PdNiGe (space group P6_3/mmc); PBEsol; mean atomic volume 13.0 Å³/atom
SnGeC2 (space group Cm), +0.5% biaxial strain in the (001) plane; HSE06@PBE; theoretical E_g 2.75 eV
ordered Hf0.5Zr0.5NbO4 (space group Pmm2), -1% biaxial strain parallel to (001); PBEsol (remark: doubtful: the average over energy may be far from the value at the Fermi level itself, and can even change the other way); density of states within about 0.4 eV of the Fermi energy 0.468 states/eV per atom
rock-salt LaS, at 3 GPa; r2SCAN+D4; density of states within about 0.2 eV of the Fermi energy 0.524 states/eV per atom; mean carrier speed at the Fermi energy 7.545 10⁵ m/s
ScAlO3 (space group C2/m); rigid-ion Morse (force field); mean atomic volume 10.4 Å³/atom; vs expt.: ScAlO3 (Pnma): volume = 9.30 Å³/atom (283 K, diffraction)
GaAs (space group P4/mmm); LDA (VWN) (remark: doubtful); density of states within about 0.2 eV of the Fermi energy 0.514 states/eV per atom; mean carrier speed at the Fermi energy 9.006 10⁵ m/s
VWS2Se2 (space group P3m1); LDA; magnetic moment 0.07 μB/atom
KH3F4 (space group R-3c), +4.5% [1-100] uniaxial strain; PBE+D4; theoretical minimum direct energy gap 7.269 eV
AlAs, at 6 GPa; GLLB-SC; theoretical minimum direct energy gap 3.620 eV; vs expt.: AlAs (F-43m) at ambient pressure: smallest direct gap = 2.9 eV (300 K)
MgHg2S2Se (space group P3m1); SevenNet-0 (machine-learned potential); mean atomic volume 26.9 Å³/atom
AlBNP (space group P3m1); rev-vdW-DF2; mean atomic volume 13.5 Å³/atom
KMgAs (space group P4/nmm); PW91; elastic stiffness constant C33 37.63 GPa; elastic stiffness constant C44 13.83 GPa; ν (Hill average) 0.221; polycrystalline P-wave velocity 4.301 km/s; shear sound speed (polycrystalline) 2.575 km/s; θ_D from the mean sound velocity 280.9 K
ordered In0.75Ga0.25As (space group R3m); PBEsol; lowest optical phonon frequency at Γ (imaginary shown as negative) 35.35 cm^-1
AlN (space group Fm-3m); PW91; CBM effective mass 0.39 m_0
ordered Sc0.5Ga0.25Al0.25N (space group I4/mmm); PBEsol (remark: doubtful); CBM effective mass 0.26 m_0
ZnHgSeTe (space group R3m), on the lattice of CdHgSeTe; PBE; lowest optical phonon frequency at Γ (imaginary shown as negative) 32.94 cm^-1
α-MnTe (space group P6_3/mmc); PBE; mean atomic volume 23.3 Å³/atom; vs expt.: volume = 24.89 Å³/atom (diffraction)
H2CoO2 (space group P-3m1), -0.5% biaxial strain in the (0001) plane; r2SCAN+rVV10 (remark: doubtful: the average over energy may be far from the value at the Fermi level itself, and can even change the other way); density of states within about 0.2 eV of the Fermi energy 1.005 states/eV per atom
NiAs-type ScTe, initialized in the NiAs-type phase; r²SCAN (remark: doubtful: it includes the strain energy of another functional's geometry); ΔE_f -1.35 eV per atom
Gd2CuO4 (space group I4/mmm); PBEsol (remark: doubtful); density of states within about 0.2 eV of the Fermi energy 0.112 states/eV per atom; spin polarisation near the Fermi level 14.41 %
zinc-blende MgSe; PET-OMat-S (machine-learned potential); mean atomic volume 27.0 Å³/atom
ordered CuS0.5Se0.5 (space group P3m1), -0.75% biaxial strain parallel to (0001); PBEsol; density of states within about 0.4 eV of the Fermi energy 0.322 states/eV per atom; E_strain 1.231 meV per atom; mean in-plane normal stress in the tension-positive convention -1.265 GPa
TiSn (space group P6_3/mmc); PET-OMAD-S (machine-learned potential) (remark: without LO-TO splitting); highest-frequency Γ mode without LO–TO splitting 267 cm^-1
PbC3 (space group P-4m2); PBE; ΔE_f 1.60 eV per atom